Simulation summary

[vdW-DF2] hexagonal close-packed elemental magnesium: Debye temperature from elastic wave velocities = 385.1 K [experimental value: Debye temperature 318 K (moderate-temperature value)]
[LDA] Ruddlesden-Popper dibarium stannate (#139), (001)-plane biaxial strain: -3.6%: theoretical Eg^dir = 2.872 eV
[PBEsol] MgBi (P-6m2), +1% biaxial strain in the (0001) plane: lowest Γ-point phonon frequency excluding acoustic modes (imaginary reported as negative) = 112.7 1/cm
[GFN1-xTB (tight binding)] Co4NiSi10 (#71), sheared by +1.8% between the [100] and [001] axes: energy relative to the unstrained structure = 0.322 meV atom⁻¹, shear stress τ = 0.437 GPa
[HSE06] Se2Te2VZr, nanosheet, biaxially strained in plane by +1.6%: theoretical energy band gap = 0.00 eV
[HSE06@PBE] MgO2Zn (#160), (0001)-plane biaxial strain: +0.8%: theoretical Eg^dir = 3.437 eV [experimental value: MgO2Zn (alloy, P63mc): band gap 4.5 eV (film)]
[HSE03] SrPbTi2O6 (I4mm), -1.5% uniaxial strain along [001]: theoretical Eg^dir = 3.213 eV
[PBEsol] aluminium nitride (AlN) (#205): electron effective mass m* = 0.24 m_0
[PBE] Mo6TaTi (#123), under uniaxial strain of +3% in the [100] direction: atomic volume = 16.2 Å^3/atom
[PBEsol+SOC] MoTa (#65): density of electronic states g(E) within roughly 0.2 eV on either side of the Fermi level = 0.704 states/eV per atom, Fermi-surface average of vF = 6.585 10⁵ m/s
[PBEsol] HfO8Ti2Zr (#3), under uniaxial strain of +1.5% in the [010] direction: atomic volume = 11.3 Å^3/atom
[PBEsol] Fe3GaO (#221): magnetic moment = 1.05 μB/atom
[PET-OMat-S (machine-learned potential)] Al2As3Ga2Sb (#42), sheared by +1.8% between the [001] and [010] axes: energy relative to the unstrained structure = 1.209 meV atom⁻¹, shear stress τ = 0.844 GPa
[PBEsol] spinel zinc aluminum sulfide: bulk modulus = 93 GPa
[GW (G₀W₀@PBE)] HfO2 (P42/nmc), +0.8% biaxial strain in the (001) plane: theoretical Eg^dir = 6.312 eV [experimental value: unstrained HfO2 (monoclinic, P21/c): smallest direct gap 5.61 eV (powder, 300 K, diffuse reflectance)]
[PBE0@PBE] WMo3Se8 (P-6m2): theoretical Eg^dir = 2.617 eV